Calculated properties

Task: estimate the HSE06 with spin-orbit coupling where it matters, at 300 K result for triclinic KV2Mo2O8(AsO4) (P-1, No. 2) (carriers: holes) (remark: without spin-orbit coupling).
Answer: m*_DOS,h (HSE06) 12.85 mₑ

Task: estimate the r2SCAN result for the (0001) surface of Zr16N17 (R-3m).
Answer: r²SCAN adsorption energy E_ads of molecularly adsorbed H2O -0.40 eV

Q: What does HSE06+D3 give for orthorhombic YCu3Se3 (Pnma, No. 62)?
A: The ΔEf is -0.88 eV per atom.

Task: estimate the r2SCAN+rVV10 result for trigonal KTi7C26S14 (P3, No. 143).
Answer: energy barrier for interlayer sliding 0.03 meV Å⁻² and sliding barrier ΔE_slide (larger value if there are two inequivalent gaps) 0.03 meV Å⁻²

Task: estimate the r2SCAN result for cubic spinel ZnAl2S4(310).
Answer: γ_surf 0.71 J/m^2

Q: What does r2SCAN give for LaWB4 (Pbam)?
A: The incompressibility is 202 GPa.

Q: What does PBEsol give for hexagonal Ta2NbB6 (P6/mmm, No. 191)?
A: The incompressibility is 314 GPa.

Q: What does r2SCAN+rVV10 give for rhombohedral AcO (R-3m, No. 166)?
A: The ΔEf is -2.95 eV per atom.

Task: estimate the r2SCAN result for orthorhombic Ta3Co3GaSiAs(301) (C2221, No. 20) (nonmagnetic calculation).
Answer: γ_surf 2.78 J/m^2

Task: estimate the r2SCAN result for monoclinic Ni10Co5OsTe32 (C2/m, No. 12).
Answer: incompressibility 40 GPa

Task: estimate the r2SCAN result for Y2HfS5 (C2/c).
Answer: volume per atom 24.8 A^3/atom
In the lab, Y2HfS5 (Pnma) shows a volume of 19.96 Å³/atom (diffraction).

Q: What does r2SCAN give for the (100) surface of Sc3Zr2Ni5Sn5 (Imm2) (no spin)?
A: The γ_surf is 1.60 J/m^2.

Task: estimate the G0W0 with the Bethe-Salpeter equation (from r2SCAN) result for CaB4O7 (Pmn21).
Answer: lowest direct excitonic transition energy from G₀W₀ and the Bethe–Salpeter equation 9.74 eV and calculated binding energy of the exciton associated with the optical gap 1.29 eV

Q: What does r2SCAN give for orthorhombic Nb2MoCN2(111) (Amm2, No. 38)?
A: The γ_surf is 2.53 J/m^2.

Q: What does DD-RSH-CAM with spin-orbit coupling give for BeWO4 (F-43m)?
A: The calculated Eg^dir − Eg (DD-RSH-CAM) is 0.31 eV.

Q: What does r2SCAN give for tetragonal Li8SrPb3Ge4S16 (I-4m2, No. 119)?
A: The incompressibility is 45 GPa.

Q: What does HSE06 give for orthorhombic MgInSbTe (Pmn21, No. 31)?
A: The calculated minimum direct band gap is 1.50 eV and the calculated band gap with SOC is 1.35 eV.

Q: What does r2SCAN+rVV10 give for monoclinic Zr2TeI2(100) (Cm, No. 8)?
A: The vacuum work function is 3.87 eV.

Task: estimate the r2SCAN result for ScZrRu2 (Fm-3m).
Answer: volume per atom 16.8 A^3/atom

Q: What does r2SCAN give for orthorhombic Cs2SnS3 (Cmcm, No. 63)?
A: The crystallographic density Dx is 3.88 g/cm³, the E_compound − E_competing phases is 39 meV atom⁻¹ and the cohesive energy of the solid is 3.34 eV per atom.

Q: What does r2SCAN give for trigonal SrGeTeO6 (P312, No. 149)?
A: The incompressibility is 112 GPa.

Q: What does r2SCAN+rVV10 give for orthorhombic Mg3In4 (Cmmm, No. 65)?
A: The shear elastic modulus is 17 GPa and the Young's modulus of elasticity is 45 GPa.

Q: What does G0W0 from r2SCAN, with spin-orbit coupling where it matters, averaged at 300 K, over all directions give for beta-SiC (start: r²SCAN, carriers: holes)?
A: The avg. mh* at the G0W0 level is 0.67 mₑ.
As measured, it has a hole mass of 0.45 m_e (3C).

Q: What does HSE06 give for ordered inverse spinel Zn2SnO4 (P4122, No. 91)?
A: The calculated energy gap is 3.30 eV.

Task: estimate the r2SCAN result for cubic MgSc2O4 (Fd-3m, No. 227).
Answer: ΔEf -3.56 eV per atom

Q: What does HSE06 give for thortveitite (Sc2Si2O7) (C2/m)?
A: The ΔEf is -3.33 eV per atom.

Q: What does r2SCAN+U give for rhombohedral Tl2Cr3O12 (R-3, No. 148)?
A: The volume per atom is 17.2 A^3/atom.
Experimentally, Tl2Cr3O12 (Pbcn) has a volume of 14.35 Å³/atom (293 K, diffraction).

Task: estimate the r2SCAN result for MgTi4N5 (I4/m).
Answer: incompressibility 272 GPa

Task: estimate the r2SCAN result for orthorhombic CaNiGe2(131) (Cmcm, No. 63).
Answer: r²SCAN adsorption energy E_ads of molecularly adsorbed H2 -0.41 eV

Task: estimate the r2SCAN result for the (10-2) surface of Si17O6N14 (P21).
Answer: γ_surf 2.09 J/m^2

Task: estimate the derived from a search for surface states (r2SCAN+rVV10) result for ZnBeTe2 (I-42d) (remark: may differ on a face or cut of like energy).
Answer: bulk bandgap retention at the surface with a semilocal functional 94 %

Task: estimate the r2SCAN+rVV10 result for monoclinic CuZnGaSi3S3 (C2/m, No. 12).
Answer: crystallographic density Dx 3.62 g/cm³, E_compound − E_competing phases 44 meV atom⁻¹ and cohesive energy of the solid 4.10 eV per atom